Calculated properties

ordered Hf1.5Zr1.5C2 (space group #156) | MACE-MPA-0 (machine-learned potential) (remark: without LO-TO splitting) | highest Γ-point phonon frequency: 595 1/cm
ZrBeSi (space group P63/mmc), -1.5% biaxial strain in the (10-10) plane | CHGNet 0.3.0 (machine-learned potential) (remark: without LO-TO splitting) | highest Γ-point phonon frequency: 522 1/cm
WMoTe4, sheet, +1% biaxial strain in its plane | SevenNet-l3i5 (machine-learned potential) (remark: without LO-TO splitting) | highest Γ-point phonon frequency: 259 1/cm
Ba2TiNbO6 (space group P4/mmm) | MACE-MPA-0 (machine-learned potential) (remark: without LO-TO splitting) | highest Γ-point phonon frequency: 464 1/cm
NiMn2 (space group #139) | PBE (remark: not the ground state; without LO-TO splitting) | highest Γ-point phonon frequency: 288 1/cm
CuSbPCl (space group #156) | LDA (remark: without LO-TO splitting) | highest Γ-point phonon frequency: 323 1/cm
TiPtSi (space group F-43m) | PBE (remark: without LO-TO splitting) | highest Γ-point phonon frequency: 283 1/cm
Cd2AsH (space group #123) | PBEsol (remark: without LO-TO splitting) | highest Γ-point phonon frequency: 551 1/cm
RuFeTe2Se2 (space group P2/m), +0.5% biaxial strain in the (100) plane | r2SCAN (remark: doubtful; without LO-TO splitting) | highest Γ-point phonon frequency: 292 1/cm
PtCo3Si4 (space group #146) | MACE-MPA-0 (machine-learned potential) (remark: without LO-TO splitting) | highest Γ-point phonon frequency: 377 1/cm
Sb2CuSn (space group #225) | MACE-MPA-0 (machine-learned potential) (remark: without LO-TO splitting) | highest Γ-point phonon frequency: 93 1/cm
L10 AuAg (space group P4/mmm) | PBE+D3(BJ) (remark: without LO-TO splitting) | highest Γ-point phonon frequency: 170 1/cm
rock salt ScAs, (001) biaxial strain, ε = -1% | LDA (remark: without LO-TO splitting) | highest Γ-point phonon frequency: 273 1/cm
HfSi5N8 (space group #166) | MACE-MPA-0+D3(BJ) (machine-learned potential) (remark: without LO-TO splitting) | highest Γ-point phonon frequency: 952 1/cm
WC-type NbN (space group P-6m2), +1.5% biaxial strain in the (0001) plane | SevenNet-0 (machine-learned potential) (remark: without LO-TO splitting) | highest Γ-point phonon frequency: 561 1/cm
cubic perovskite MoBaO3, (110) biaxial strain, ε = +3% | PBEsol (remark: without LO-TO splitting) | highest Γ-point phonon frequency: 547 1/cm
ordered Si0.125Ge0.875 (space group #215), (110) biaxial strain, ε = -2% | Tersoff (force field) (remark: without LO-TO splitting) | highest Γ-point phonon frequency: 435 1/cm
chalcopyrite InAgSe2 | MACE-MPA-0+D3(BJ) (machine-learned potential) (remark: without LO-TO splitting) | highest Γ-point phonon frequency: 204 1/cm [experiment: highest zone-centre phonon = 219 cm⁻¹ (single crystal, polarised far-infrared reflectivity at room temperature)]
TaSi4C5 (space group P3m1) | PET-OMat-S (machine-learned potential) (remark: without LO-TO splitting) | highest Γ-point phonon frequency: 842 1/cm
BePbS2 (space group #156) | MACE-MPA-0 (machine-learned potential) (remark: doubtful: it relaxed to a cell whose proportions differ from the given one's by over 8%; without LO-TO splitting) | highest Γ-point phonon frequency: 425 1/cm
alpha-Ti (space group P63/mmc) | PBE (remark: without LO-TO splitting) | highest Γ-point phonon frequency: 181 1/cm
GaInY3N5 (space group #160) | LDA (remark: without LO-TO splitting) | highest Γ-point phonon frequency: 593 1/cm
K2Ca2AsBi (space group #99) | PBEsol (remark: without LO-TO splitting) | highest Γ-point phonon frequency: 208 1/cm
FeZn (space group Pm-3m) | PET-OMat-S (machine-learned potential) (remark: without LO-TO splitting) | highest Γ-point phonon frequency: 251 1/cm
Al2ScInN4 (space group #166) | PET-OMat-S (machine-learned potential) (remark: without LO-TO splitting) | highest Γ-point phonon frequency: 695 1/cm
HfS2, two-dimensional crystal, +3% in-plane uniaxial strain perpendicular to the shortest lattice vector | PBEsol (remark: without LO-TO splitting) | highest Γ-point phonon frequency: 318 1/cm
ordered Mg0.75Zn0.25O (space group #65), under biaxial strain of -3% in the (001) plane, other dimensions fixed | PBEsol (remark: without LO-TO splitting) | highest Γ-point phonon frequency: 603 1/cm
zinc-blende InP (space group F-43m), +2% biaxial strain in the (001) plane, other dimensions held | LDA (remark: without LO-TO splitting) | highest Γ-point phonon frequency: 292 1/cm [experiment: unstrained InP (zincblende, F-43m): highest zone-centre phonon = 308.2 cm⁻¹ (4.2 K, quoted from earlier work)]
Al4Ni3Ag (space group #123) | PET-OMat-S (machine-learned potential) (remark: without LO-TO splitting) | highest Γ-point phonon frequency: 352 1/cm
Al4SbP3 (space group P-43m) | PBE (remark: without LO-TO splitting) | highest Γ-point phonon frequency: 401 1/cm
ordered AlSe0.5S0.5, two-dimensional crystal | PBEsol (remark: without LO-TO splitting) | highest Γ-point phonon frequency: 474 1/cm
HfTiSiGeO8 (space group I-4m2) | SevenNet-0 (machine-learned potential) (remark: without LO-TO splitting) | highest Γ-point phonon frequency: 913 1/cm